| Formula | Symmetry | Case | Functional | Theoretical bandgap energy [eV] | experimental value |
|---|---|---|---|---|---|
| VRu2NbO8 | Pm | - | GGA-PBEsol | 0.00 | - |
| AlGaO3 | R3c | - | PBE0 | 6.80 | AlGaO3 (alloy, R-3c): band gap = 6.45 eV (film, XPS energy-loss onset) |
| layered hexagonal ScN | - | - | SCAN | 0.81 | ScN (Fm-3m): band gap = 0.9 eV |
| Cd3Zn3Se2Te4 | P3m1 | - | GGA-PBE | 0.21 | - |
| NbGe2 | I4/mmm | - | LDA | 0.00 | NbGe2 (CrSi2 type, P6222): band gap = 0 eV (metallic, no gap) |
| zinc-blende AlAs | F-43m | +1.5% shear strain between [001] and [110] | GW (G0W0 from PBE) | 2.03 | unstrained AlAs (cubic, F-43m): band gap = 2.16 eV (indirect) |
| hieratite (K2SiF6) | - | - | GGA-PBE | 7.60 | optical gap = 9.6 eV (powder, 7.3 K, exciton peak in synchrotron VUV luminescence excitation spectrum) |
| Hf2TiSnS8 | - | sheet | HSEsol | 1.39 | - |
| W3MoS5Se3 | Pm | at 6 GPa | rev-vdW-DF2 | 0.60 | - |
| Au2Cu2InAg | I4mm | - | LDA | 0.00 | - |
| GeSi3O8 | C2 | [010] axis strained uniaxially by -1.6% | HSE06@PBE | 6.84 | - |
| Ca2ZrTiO6 | I4/m | - | r²SCAN | 3.41 | - |
| SrZrO3 | R3m | on the lattice of SrTiO3 | GW (G0W0 from PBE) | 5.49 | - |
| Li2AgHF2 | P-3m1 | ε_biax = -2.25% in the (0001) plane, all other strains zero | GGA-PBEsol | 0.00 | - |
| MnZn2S3 | I-4m2 | - | HSE | 3.62 | - |
| PdNi3Ge4 | Pm | -3% uniaxial strain along [100] | LDA | 0.00 | - |